| Crystal | Space group | System | Functional | Remark | Result | expt. |
|---|---|---|---|---|---|---|
| Ir5Ni | P4/mmm | -1% biaxial strain in the (110) plane | r2SCAN meta-GGA | - | lowest ω_opt(Γ) (< 0 if imaginary) 81.33 cm⁻¹ | - |
| O6RuSrTe | P312, No. 149 | -2.4% axial strain along [0001] at fixed cross-section | r2SCAN meta-GGA | - | max. atomic spin moment ms 1.296 Bohr magnetons; strain-induced change in total energy 2.803 meV per atom; uniaxial stress (tension positive) -2.682 GPa | - |
| AuPS2 | Pm, No. 6 | - | r2SCAN+D4 | - | mh* (harmonic average over directions) 0.823 m_0 | - |
| Ba2CaO6W | C2/m, No. 12 | -2% [001] uniaxial strain | PET-OMat-S (machine-learned potential) | - | volume per atom 15 Å^3/atom | unstrained Ba2CaO6W (I4/m): volume 14.76 Å³/atom (diffraction) |
| Ba2NbO6Ti | Fm-3m, No. 225 | external pressure of 6 GPa | PBEsol+DMFT | - | largest long-lived d-shell local moment in the paramagnetic state 0.141 Bohr magnetons; max. d-shell μ_inst 1.427 Bohr magnetons; quasiparticle mass enhancement 1.230 | - |
| ordered WVS0.5Se3.5 | P3m1, No. 156 | lattice parameters set to W2Mo2SSe7 values | HSE06 hybrid DFT | - | magnetic moment 0.2 μ_B/atom | - |
| Ga2PAs | P3m1 | +1% biaxial strain in the (0001) plane | vdW-DF2 | - | strain-induced change in total energy 1.818 meV per atom; mean in-plane stress σ∥ (positive = tensile) 1.179 GPa | - |
| Bi2LaLi3 | P-3m1, No. 164 | - | r2SCAN meta-GGA | - | theoretical minimum direct band gap 1.008 eV | - |
| As2KMg3PZn | Pmm2, No. 25 | - | DFT-LDA | - | volume per atom 22 Å^3/atom | - |
| ilmenite-type GeMgO3 | - | - | HSE06+BSE | - | BSE refractive index at 589 nm 1.887 | GeMgO3 (phase not stated): refractive index 1.759 (at 589 nm, greatest principal value) |
| AlB2GaO7Sr | R3, No. 146 | (0001) in-plane biaxial strain of +1.5% | HSE06 hybrid DFT | - | volume per atom 15 Å^3/atom | - |
| Br2V | P-3m1, No. 164 | - | MACE-MPA-0+D3(BJ) (machine-learned potential) | - | frequency of the highest optical mode at Γ in the computed cell 238.7 cm⁻¹ | - |
| ordered Hg0.5Mg0.5Se0.75Te0.25 | P-4m2, No. 115 | - | r2SCAN meta-GGA | without LO-TO splitting | top zone-centre optical mode 293 cm⁻¹ | - |
| Al3CoRu2 | P4/mmm, No. 123 | - | DFT (PBEsol) | - | formation energy from the elements -0.6 eV per atom | - |
| In2GaAl2N5 | R3m | - | SevenNet-0 (machine-learned potential) | without LO-TO splitting | top zone-centre optical mode 735 cm⁻¹ | - |
| Zr2Mo2CN3 | Cmmm | - | SCAN | - | D(E) averaged from about 0.2 eV below to about 0.2 eV above EF 0.492 states/eV per atom | - |
| GaAlBP3 | P3m1 | at 4 GPa | PET-MAD-S 1.6 (machine-learned potential) | - | volume per atom 17 Å^3/atom | - |
| MgSiZn | P-62m, No. 189 | - | PET-OMAD-S (machine-learned potential) | - | shear modulus (VRH average) 30.66 GPa; E_Hill 80.51 GPa; elastic stiffness c11 118.4 GPa; elastic stiffness c12 47.66 GPa; elastic stiffness c13 50.50 GPa; elastic stiffness c33 112.4 GPa | - |
| AuInNiSn | P3m1, No. 156 | (11-20) in-plane biaxial strain of -0.75% | PBEsol+DMFT | - | largest long-lived d-shell local moment in the paramagnetic state 0.055 Bohr magnetons; max. d-shell μ_inst 0.959 Bohr magnetons; quasiparticle mass enhancement 1.125 | - |
| NaHS | I4/m | -1.2% biaxial strain in the (001) plane | DFT (PBEsol) | - | static εr 10 | - |
| GeO6Si2 | Cc, No. 9 | - | HSE06 hybrid DFT | doubtful: it includes the strain energy of another functional's geometry | energy relative to the composition-weighted average of SiO2 and GeO2 in their C2/c forms 7.315 meV per atom | - |
| AuBiS2 | R-3m | -0.75% biaxial strain in the (0001) plane | N12 | without LO-TO splitting | top zone-centre optical mode 385 cm⁻¹ | - |
| Ge2LaNiRu | I-4m2, No. 119 | - | MACE-MPA-0 (machine-learned potential) | without LO-TO splitting | top zone-centre optical mode 225 cm⁻¹ | - |
| ordered Ba0.5Sr0.5Te | R-3m, No. 166 | +3% [11-20] uniaxial strain | SG4 | - | strain-induced change in total energy 3.996 meV per atom; uniaxial stress (tension positive) 1.121 GPa | - |